- tetragonal Mg<sub>3</sub>CuO<sub>4</sub> (I4/mcm, tetragonal): HSE06 calculated band gap 2.63 eV
- chalcopyrite AlAgSe<sub>2</sub>: HSE06 calculated band gap 2.31 eV [expt.: band gap 2.55 eV]